[sX-LDA] 1T-HfSe2 in P-3m1, +2% uniaxial strain along [0001]: computed lowest direct band-gap energy E_dir = 1.779 eV; vs observed: unstrained HfSe2 (1T, P-3m1): smallest direct gap = 2.02 eV (reflectivity)
[OFR2] TaTi2W3 in No. 123: ΔH_f = 0.04 eV/atom
[r²SCAN] ReWCr10 in No. 12 (remark: doubtful: two programs disagree under PBEsol): DOS within ~0.4 eV of E_F = 0.372 states/eV per atom
[GGA-PBEsol] Y2ZnIn in Amm2: DOS within ~0.2 eV of E_F = 1.029 states/eV per atom, average band velocity magnitude at E_F = 2.607 10⁵ m/s, Voigt–Reuss–Hill shear modulus = 34.88 GPa, isotropic Young's modulus in the Voigt–Reuss–Hill (VRH) scheme = 88.22 GPa, intraband plasma frequency ω_p (isotropic average) = 3.053 eV, ρ_0λ averaged over transport directions = 19.35 10⁻¹⁶ Ω m²
[GGA-PBEsol] Al3NPAs in No. 156: K_0 = 93 GPa
[r²SCAN] γ-titanium aluminide: atomic volume = 16.1 Å3/atom
[MACE-MPA-0 (machine-learned potential)] Zr3Ir2NiZnAl2 in Amm2 (remark: without LO-TO splitting): highest optical phonon frequency at Γ = 278 1/cm
[revPBE0] Cs2YSbTe4 in No. 10: computed bandgap = 2.31 eV
[GGA-PBEsol] Ba2Hg in No. 139 (remark: without LO-TO splitting): highest optical phonon frequency at Γ = 86 1/cm
[LAK] magnesium telluride in No. 216, +2% [001] uniaxial strain: atomic volume = 34.8 Å3/atom; vs observed: unstrained MgTe (P63mc): volume = 32.42 Å³/atom (diffraction)
[optB86b-vdW] purple plague (AuAl2) in No. 225 (remark: without LO-TO splitting): highest optical phonon frequency at Γ = 259 1/cm
[PET-OMat-S+D3(BJ) (machine-learned potential)] Ba4SbBr5 in Immm: atomic volume = 41.8 Å3/atom
[SOGGA] Pd4InGaAl4 in No. 12, -3% axial strain along [001] at fixed cross-section: DOS within ~0.2 eV of E_F = 0.246 states/eV per atom, elastic strain energy = 10.72 meV atom⁻¹, σ_uniaxial (tensile > 0) = -7.173 GPa
[HSEsol] Sn2GeSTe2 in P3m1, at 2 GPa: computed lowest direct band-gap energy E_dir = 0.432 eV
[PBE0] RbMgZnBO3Br2 in No. 146: K_0 = 33 GPa
[rMS-RPBEl] Au2SnSb in No. 166, (11-20)-plane biaxial strain: +1.5%, cell clamped out of plane: DOS within ~0.2 eV of E_F = 0.467 states/eV per atom, average band velocity magnitude at E_F = 9.921 10⁵ m/s
[r²SCAN] CdP2 in Pna21, -1.5% uniaxial strain along [010]: atomic volume = 23.3 Å3/atom; vs observed: unstrained CdP2 (Pna21): volume = 23.07 Å³/atom (diffraction)
[HISS] ordered W0.5Mo0.5Rh in No. 47: DOS within ~0.2 eV of E_F = 0.357 states/eV per atom, Voigt–Reuss–Hill shear modulus = 184.6 GPa, isotropic Young's modulus in the Voigt–Reuss–Hill (VRH) scheme = 467.8 GPa, Voigt-Reuss-Hill Poisson ratio ν_VRH = 0.267, longitudinal sound velocity v_l (polycrystalline) = 6.402 km s⁻¹, transverse wave speed c_T in a polycrystalline solid = 3.608 km s⁻¹
[HSE] PtIr2CuAl4 in P4mm: DOS within ~0.2 eV of E_F = 0.211 states/eV per atom
[optPBE-vdW] Hf2Ti3Mn in No. 166 (remark: without LO-TO splitting): highest optical phonon frequency at Γ = 273 1/cm
[MVS] CdZn5Se2Te4 in No. 156: computed lowest direct band-gap energy E_dir = 1.960 eV
[HSE] MnGa2Al6 in No. 189: atomic volume = 15.5 Å3/atom
[r²SCAN+rVV10] HfCo2Ag in P4/mmm: atomic volume = 14.0 Å3/atom
[DFT-LDA] Sn2Bi2STe4 in R3m: ΔH_f = -0.22 eV/atom